DFT results

According to DFT (PBEsol), Sr<sub>3</sub>TiNb<sub>2</sub>O<sub>10</sub> [Cmcm] has an optical permittivity ε<sub>opt</sub> of 5.43, a lowest optical phonon frequency ω<sub>opt</sub>(Γ) of -61 cm⁻¹ and a highest zone-centre vibrational frequency including the LO shift of 834 cm⁻¹. At the r2SCAN meta-GGA level, Zr<sub>2</sub>Te<sub>4</sub>O<sub>11</sub>Cl<sub>2</sub> [P-1] shows an optical permittivity ε<sub>opt</sub> of 4.38. At the r2SCAN meta-GGA level, PbI<sub>2</sub> [I4<sub>1</sub>/amd] shows an optical permittivity ε<sub>opt</sub> of 6.81. As measured, PbI2 (P-3m1) has an electronic permittivity of 7.2 (single crystal, in the basal plane, 300 K, spectroscopic ellipsometry). According to r2SCAN meta-GGA, ordered Zr<sub>0.5</sub>Ti<sub>0.5</sub>Se<sub>2</sub> [P2/c] has an optical permittivity ε<sub>opt</sub> of 15.71. According to r2SCAN meta-GGA, PbLa<sub>2</sub>S<sub>4</sub> [P-4] has an optical permittivity ε<sub>opt</sub> of 8.57. According to r2SCAN meta-GGA, CsAgBr<sub>2</sub> [Cmcm] has an optical permittivity ε<sub>opt</sub> of 3.39, a lowest optical phonon frequency of 26 cm⁻¹, a highest zone-centre vibrational frequency including the LO shift of 152 cm⁻¹ and a frequency ω for in-phase motion of silver and its periodic copies of 74 cm⁻¹. At the r2SCAN meta-GGA level, Mg<sub>6</sub>SbPN<sub>2</sub> [P4/mmm] shows an optical permittivity ε<sub>opt</sub> of 9.08, a lowest optical phonon frequency ω<sub>opt</sub>(Γ) of 130 cm⁻¹, a highest zone-centre vibrational frequency including the LO shift of 615 cm⁻¹ and a mean polar phonon frequency of 152 cm⁻¹. According to r2SCAN meta-GGA, AuGaCl<sub>4</sub> [Cmcm] has an optical permittivity ε<sub>opt</sub> of 3.37. According to r2SCAN meta-GGA, RbAlO<sub>2</sub> [Fd-3m] has an optical permittivity ε<sub>opt</sub> of 2.66, a lowest optical phonon frequency ω<sub>opt</sub>(Γ) of -130 cm⁻¹ and a highest zone-centre vibrational frequency including the LO shift of 991 cm⁻¹. According to r2SCAN meta-GGA, HgZrO<sub>3</sub> [C2/m] has an optical permittivity ε<sub>opt</sub> of 4.34. According to r2SCAN meta-GGA, Ca<sub>3</sub>P<sub>2</sub> [P-3m1] has an optical permittivity ε<sub>opt</sub> of 6.45, a lowest optical phonon frequency ω<sub>opt</sub>(Γ) of 138 cm⁻¹, a highest zone-centre vibrational frequency including the LO shift of 353 cm⁻¹ and a mean polar phonon frequency of 178 cm⁻¹. At the r2SCAN meta-GGA level, AgLuTe<sub>2</sub> [R-3m] shows an optical permittivity ε<sub>opt</sub> of 9.76, a lowest optical phonon frequency ω<sub>opt</sub>(Γ) of 39 cm⁻¹ and a highest vibrational frequency of 155 cm⁻¹. According to r2SCAN meta-GGA, MoTeO<sub>6</sub> [Pc] has an optical permittivity ε<sub>opt</sub> of 5.56, a lowest optical phonon frequency of 83 cm⁻¹, a highest zone-centre vibrational frequency including the LO shift of 1037 cm⁻¹, a greatest of the three principal refractive indices of 2.49 and a maximum principal-axis Born charge Z* for Mo of 8.26 e. According to r2SCAN meta-GGA, CaSO<sub>4</sub> [I4<sub>1</sub>/amd] has an optical permittivity ε<sub>opt</sub> of 2.63, a lowest optical phonon frequency ω<sub>opt</sub>(Γ) of 86 cm⁻¹ and a highest zone-centre vibrational frequency including the LO shift of 1255 cm⁻¹. When CaSO4 (anhydrite, Cmcm) is measured, the electronic permittivity is 2.5 (polycrystal, at optical frequencies). At the PBEsol+U level, Cr2(CN2)3 [R-3c] shows an optical permittivity ε<sub>opt</sub> of 7.31, a lowest optical phonon frequency ω<sub>opt</sub>(Γ) of 77 cm⁻¹, a highest zone-centre vibrational frequency including the LO shift of 2164 cm⁻¹, a lowest polar phonon frequency of 192 cm⁻¹ and a birefringence in the static limit of 2.08. According to r2SCAN meta-GGA, ScAl<sub>3</sub>O<sub>6</sub> [P1] has an optical permittivity ε<sub>opt</sub> of 2.68, a lowest optical phonon frequency ω<sub>opt</sub>(Γ) of 143 cm⁻¹ and a highest zone-centre vibrational frequency including the LO shift of 1013 cm⁻¹. At the r2SCAN meta-GGA level, Cs<sub>2</sub>CuScBr<sub>6</sub> [Fm-3m] shows an optical permittivity ε<sub>opt</sub> of 4.12, a lowest optical phonon frequency of 22 cm⁻¹, a highest zone-centre vibrational frequency including the LO shift of 260 cm⁻¹ and a local-mode frequency of copper with the rest of the lattice clamped of 48 cm⁻¹. According to r2SCAN meta-GGA, K<sub>3</sub>Bi<sub>2</sub>(AsO<sub>4</sub>)<sub>3</sub> [C2/c] has an optical permittivity ε<sub>opt</sub> of 3.46, a lowest optical phonon frequency ω<sub>opt</sub>(Γ) of 46 cm⁻¹ and a highest zone-centre vibrational frequency including the LO shift of 884 cm⁻¹. At the r2SCAN meta-GGA level, Al(SCN)S [Pmn21] shows an optical permittivity ε<sub>opt</sub> of 3.79. At the r2SCAN meta-GGA level, Hg<sub>3</sub>Te<sub>2</sub>Br<sub>2</sub> [I2<sub>1</sub>3] shows an optical permittivity ε<sub>opt</sub> of 6.81. At the r2SCAN meta-GGA level, CdPt<sub>3</sub>O<sub>6</sub> [Cmmm] shows an optical permittivity ε<sub>opt</sub> of 11.29, a lowest optical phonon frequency ω<sub>opt</sub>(Γ) of 104 cm⁻¹, a highest zone-centre vibrational frequency including the LO shift of 695 cm⁻¹ and a mean polar phonon frequency of 146 cm⁻¹. According to r2SCAN meta-GGA, NaBeBO<sub>3</sub> [Cc] has an optical permittivity ε<sub>opt</sub> of 2.22. At the r2SCAN meta-GGA level, Sn<sub>2</sub>SeBr<sub>2</sub> [R-3m] shows an optical permittivity ε<sub>opt</sub> of 8.67. According to r2SCAN meta-GGA, BaCa<sub>2</sub>TiO<sub>5</sub> [Immm] has an optical permittivity ε<sub>opt</sub> of 4.36, a lowest optical phonon frequency ω<sub>opt</sub>(Γ) of 86 cm⁻¹, a highest zone-centre vibrational frequency including the LO shift of 734 cm⁻¹ and a mean polar phonon frequency of 135 cm⁻¹. At the r2SCAN meta-GGA level, beta-NaFeO2-type LiInS<sub>2</sub> shows an optical permittivity ε<sub>opt</sub> of 4.59, a lowest optical phonon frequency ω<sub>opt</sub>(Γ) of 56 cm⁻¹, a highest zone-centre vibrational frequency including the LO shift of 410 cm⁻¹ and a mean polar phonon frequency of 219 cm⁻¹. At the r2SCAN meta-GGA level, WTeO<sub>6</sub> [R-3] shows an optical permittivity ε<sub>opt</sub> of 5.32, a lowest optical phonon frequency ω<sub>opt</sub>(Γ) of 182 cm⁻¹ and a highest zone-centre vibrational frequency including the LO shift of 974 cm⁻¹. According to r2SCAN meta-GGA, ordered GeTe<sub>0.5</sub>Se<sub>0.5</sub> [R3m] has an optical permittivity ε<sub>opt</sub> of 29.70. According to r2SCAN meta-GGA, InSb2S4I [C2/m] has an optical permittivity ε<sub>opt</sub> of 10.04. According to r2SCAN meta-GGA, NaSH·H2O [Cc] has an optical permittivity ε<sub>opt</sub> of 2.42, a lowest optical phonon frequency ω<sub>opt</sub>(Γ) of 74 cm⁻¹, a highest zone-centre vibrational frequency including the LO shift of 3363 cm⁻¹ and a mean polar phonon frequency of 123 cm⁻¹. At the r2SCAN meta-GGA level, YP<sub>2</sub>O<sub>6</sub>F [I-42d] shows an optical permittivity ε<sub>opt</sub> of 2.32, a lowest optical phonon frequency ω<sub>opt</sub>(Γ) of 45 cm⁻¹ and a highest zone-centre vibrational frequency including the LO shift of 1326 cm⁻¹. According to r2SCAN meta-GGA, TiO2 [P2/m] has an optical permittivity ε<sub>opt</sub> of 6.58, a lowest optical phonon frequency of -27 cm⁻¹, a highest zone-centre vibrational frequency including the LO shift of 820 cm⁻¹, a greatest of the three principal refractive indices of 2.74 and a maximum principal-axis Born charge Z* for Ti of 7.52 e. When TiO2 (rutile, P42/mnm) is measured, the electronic permittivity is 7.33 (low temperature). At the r2SCAN meta-GGA level, CaBr<sub>2</sub>Cl<sub>4</sub> [P2/m] shows an optical permittivity ε<sub>opt</sub> of 3.72, a lowest optical phonon frequency ω<sub>opt</sub>(Γ) of 40 cm⁻¹ and a highest zone-centre vibrational frequency including the LO shift of 307 cm⁻¹.